DFT results

1. β-NaN3: r²SCAN cell volume per atom 14.3 Å³/atom
2. orthorhombic OsB2 [Pmmn]: r²SCAN net spin moment 0.00 μB/atom
3. In4Sn [P-3m1]: r2SCAN+rVV10 ρ_calc 7.38 g cm⁻³, crystal binding energy relative to isolated atoms 2.77 eV/atom, DOS at E_F 0.42 per eV per atom
4. orthorhombic AuAlS3 (gold aluminum sulfide) [Pmma, #51]: derived from a calculation of effective masses (r2SCAN on HSE06+D3's structure, without spin-orbit coupling) minimum in-plane hole effective mass (r2SCAN) 0.48 m_e, in-plane m*_h,max/m*_h,min (r2SCAN) 12.4
5. tetragonal LiMgSBr [P4/nmm, #129]: r²SCAN calculated E_g 4.41 eV
6. NH4OF5 [Fmm2]: the Bethe-Salpeter equation for an X-ray absorption spectrum (on r2SCAN's bands) σ_abs at the first N K-edge XAS peak (BSE) 16.944 Mb
7. rhombohedral CsSnF3 (cesium tin fluoride) [R3m, #160]: r²SCAN cell volume per atom 22.8 Å³/atom [experiment: CsSnF3 (P21/c): volume = 22.72 Å³/atom (296 K, diffraction)]
8. Zn2GeSiAs4 [P2221]: HSE06 calculated direct gap E_g^dir 1.52 eV
9. YCl3 [C2/m]: r2SCAN+D4 ΔE_f -2.67 eV/atom [experiment: formation enthalpy = -1000 kJ/mol (single crystal, 298 K)]
10. trigonal KP2N3F2 [P31m, #157]: r²SCAN ρ_calc 2.77 g cm⁻³, energy relative to competing phases -26 meV atom⁻¹, crystal binding energy relative to isolated atoms 4.48 eV/atom
11. V2AlC MAX phase [P63/mmc]: PBEsol bulk resistivity at room temperature 16.3 μΩ-cm [experiment: resistivity = 25 μΩ cm (211 MAX phase, 300 K)]
12. rhombohedral MoO3 (molybdenum oxide) [R3c, #161]: r²SCAN electronic contribution to the dielectric constant 5.23, lowest Γ-point optical vibrational wavenumber 72 cm^-1, highest zone-centre phonon wavenumber with the longitudinal-optical (LO) correction 1021 cm^-1, mean wavenumber of the polar vibrational modes 108 cm^-1 [experiment: MoO3 (Pnma): electronic permittivity = 5.7]
13. orthorhombic Pd2Al intermetallic [Pnma, #62]: r²SCAN width of the photon-energy interval showing hyperbolic behaviour 0.00 eV, C* (CIE L*C*h) 9, perceptual lightness L* 82, color coordinate a* 0.00, b* (yellowness/blueness) 9, plasma energy (minimum over polarisation directions) 3.90 eV
14. tetragonal CaB2O4 [I-4, #82]: HSE06 calculated E_g 8.71 eV
15. LaCd3InSe5 [P3m1]: r²SCAN net spin moment 0.00 μB/atom
16. cubic perovskite LaGaO3: r²SCAN effective mass of electrons 0.65 m_e